Q: What does r2SCAN give for Ca₂MgNSb in P4/mmm (remark: without LO-TO splitting)?
A: The highest zone-center phonon is 443 cm-1.

Q: What does PBEsol give for AcRhH₆ in R-3m (-3% biaxial strain in the (0001) plane, other dimensions held) (remark: without LO-TO splitting)?
A: The highest zone-center phonon is 1966 cm-1.

Task: estimate the PBEsol result for Sr2AuZn in Amm2 (remark: without LO-TO splitting).
Answer: highest zone-center phonon 147 cm-1

Q: What does PET-OMAD-S+D3(BJ) (machine-learned potential) give for Mg3AlGaSe6 in R3m (+3% uniaxial strain along [1-100]) (remark: without LO-TO splitting)?
A: The highest zone-center phonon is 363 cm-1.

Task: estimate the PBEsol result for Ca₃Cd₂Cu₂As₄ in P-3m1 (-2.25% biaxial strain in the (11-20) plane) (remark: without LO-TO splitting).
Answer: highest zone-center phonon 242 cm-1

Q: What does r2SCAN give for GaIn₃As₂BiSb in Cm (remark: without LO-TO splitting)?
A: The highest zone-center phonon is 236 cm-1.

Q: What does HSE06 give for LuB₆ in Pm-3m (remark: without LO-TO splitting)?
A: The highest zone-center phonon is 1398 cm-1.

Q: What does PBEsol give for In₂Ga₂P₃Bi in Cmm2 (remark: without LO-TO splitting)?
A: The highest zone-center phonon is 311 cm-1.

Task: estimate the PBEsol result for TiSi₃C₄ in P-4m2 (at 8 GPa) (remark: without LO-TO splitting).
Answer: highest zone-center phonon 886 cm-1

Q: What does PBEsol give for CaLaAl2Si2 in P-3m1 (remark: without LO-TO splitting)?
A: The highest zone-center phonon is 445 cm-1.

Task: estimate the optPBE-vdW result for PdInO₂ in P6₃/mmc (remark: without LO-TO splitting).
Answer: highest zone-center phonon 633 cm-1

Task: estimate the r2SCAN result for RaMgPH in P3m1 (-1% biaxial strain in the (0001) plane) (remark: without LO-TO splitting).
Answer: highest zone-center phonon 1049 cm-1

Q: What does vdW-DF3-opt2 give for BiAlF₆ in R-3 (remark: doubtful: it relaxed to a cell whose proportions differ from the given one's by over 8%; without LO-TO splitting)?
A: The highest zone-center phonon is 568 cm-1.

Q: What does HSE06+D3 give for AsSeCl in P3m1 (-1.5% biaxial strain in the (0001) plane) (remark: without LO-TO splitting)?
A: The highest zone-center phonon is 299 cm-1.

Q: What does rev-vdW-DF2 give for HfNCl in Pmmn (remark: without LO-TO splitting)?
A: The highest zone-center phonon is 680 cm-1.
As measured, HfNCl (R-3m) has a highest zone-centre phonon of 633 cm⁻¹ (Raman spectroscopy).

Task: estimate the SevenNet-0 (machine-learned potential) result for TaTiNb₄Si₄ in P4/m (-0.5% biaxial strain in the (001) plane) (remark: without LO-TO splitting).
Answer: highest zone-center phonon 402 cm-1

Q: What does PET-OMAD-S (machine-learned potential) give for Ca₃Sn₂PbTe₆ in C2/m (remark: without LO-TO splitting)?
A: The highest zone-center phonon is 164 cm-1.

Task: estimate the r2SCAN+D3(BJ)-ATM result for KPtO₆I in P312 (remark: without LO-TO splitting).
Answer: highest zone-center phonon 673 cm-1

Task: estimate the PET-OMAD-S (machine-learned potential) result for CaMg₂NBi in P4/mmm (remark: without LO-TO splitting).
Answer: highest zone-center phonon 384 cm-1

Task: estimate the MACE-MPA-0 (machine-learned potential) result for ordered Mg₀.₄Cd₀.₂Zn₀.₄O in R3m (remark: without LO-TO splitting).
Answer: highest zone-center phonon 556 cm-1

Q: What does PBEsol give for Ag₂HgSiSe₃Te in Cm (+1.5% biaxial strain in the (001) plane) (remark: without LO-TO splitting)?
A: The highest zone-center phonon is 383 cm-1.

Task: estimate the PBEsol result for zinc-blende BeS (+1% uniaxial strain along [110]) (remark: without LO-TO splitting).
Answer: highest zone-center phonon 574 cm-1

Task: estimate the PBEsol result for Y₂BiO₂ in I4/mmm (+1.2% biaxial strain in the (100) plane) (remark: without LO-TO splitting).
Answer: highest zone-center phonon 534 cm-1

Q: What does WC give for CsNaHgSe₂ in I-4m2 (on the lattice of CsNaHgTe2) (remark: without LO-TO splitting)?
A: The highest zone-center phonon is 204 cm-1.